Crystal	Symmetry	experimental value	Theory	Remark	Result
cubic Li3NbS4	No. 215	-	DFT-r2SCAN	-	ΔEf -1.30 eV per atom
rhombohedral Na3BS3	No. 167	-	DFT-PBE	-	calculated Eg 2.25 eV
hexagonal Gd2Os3Ir6B6	No. 191	-	DFT-r2SCAN	-	average volume per atom 13.8 Å³ per atom
LiGaGe	P63mc	-	DFT-HSE06	-	calculated minimum direct band gap 0.10 eV
cubic CoSe2	Pa-3	-	DFT-r2SCAN	-	maximum local moment m_max 1.11 μ_B; saturation magnetic polarisation Js 0.23 T; magnitude of the spin polarization at the Fermi level 99 %; energy of the lowest non-ferromagnetic order relative to the ferromagnetic state 93 meV per magnetic atom
orthorhombic SiH2BrF	No. 36	-	rev-vdW-DF2	-	average volume per atom 18.9 Å³ per atom
monoclinic RbNa2AuS2	No. 12	-	DFT-HSE06	-	average volume per atom 27.7 Å³ per atom
rock-salt AgCl	Fm-3m	volume 21.33 Å³/atom (diffraction)	DFT-r2SCAN	-	average volume per atom 21.3 Å³ per atom
monoclinic YAs2P3	No. 11	-	DFT-r2SCAN	-	average volume per atom 21.7 Å³ per atom
CsMg4Sn2	R-3m	-	DFT-r2SCAN	-	net magnetization 0.00 μB per atom
tetragonal K3I5	No. 123	-	r²SCAN+rVV10	-	average volume per atom 47.8 Å³ per atom
hexagonal K2MnF6	No. 186	-	DFT-r2SCAN	-	ΔEf -3.01 eV per atom
cubic BiRhSe	No. 198	-	DFT-HSE06	-	calculated minimum direct band gap 1.04 eV
tetragonal EuFe2Ge2	No. 139	-	DFT-r2SCAN	-	shear modulus 40 GPa; modulus of elasticity 103 GPa
orthorhombic BaIn2Te4	No. 66	-	DFT-HSE06	-	calculated Eg 1.73 eV
triclinic Gd2Pt12B5	No. 1	-	DFT-r2SCAN	the magnetic order is undecided	maximum local moment m_max 6.99 μ_B; energy of the lowest non-ferromagnetic order relative to the ferromagnetic state -2 meV per magnetic atom
Cs2RbBe2TaO6	P-3m1	-	DFT-HSE06	-	net magnetization 0.00 μB per atom
tetragonal Mn3CP	No. 140	-	DFT-r2SCAN	-	maximum local moment m_max 3.03 μ_B; saturation magnetic polarisation Js 0.30 T; magnitude of the spin polarization at the Fermi level 24 %; energy of the lowest non-ferromagnetic order relative to the ferromagnetic state -138 meV per magnetic atom
monoclinic Ca2MnTaO6	No. 11	CaMn0.5Ta0.5O3 (alloy, orthorhombic perovskite, Pnma): density 5.811 g/cm³ (X-ray density)	r²SCAN+U	-	density 5.80 g/cm3; E_compound − E_competing phases 13 meV per atom
LuCu2ScS4	Pc	-	DFT-r2SCAN	-	density 5.27 g/cm3; E_compound − E_competing phases 2 meV per atom; atomization energy per atom 5.02 eV per atom
monoclinic Tl3TmTe6	No. 8	-	DFT-HSE06	4f levels left out	calculated minimum direct band gap 0.41 eV
monoclinic AgNiF4	No. 14	-	DFT-r2SCAN	-	transport spin polarization for the optimal current direction 0.0 %; maximum altermagnetic spin splitting 0.00 eV; average altermagnetic (AM) splitting of opposite-spin bands 0.000 eV; energy of the lowest non-altermagnetic order relative to the lowest altermagnetic order -3.1 meV per magnetic atom
orthorhombic Ni3GeAs5	No. 31	-	DFT-r2SCAN	-	ΔEf -0.25 eV per atom
NbS2Cl2	C2/m	band gap 1.89 eV (single crystal, 298 K, indirect, optical absorption)	DFT-HSE06	-	calculated Eg 2.43 eV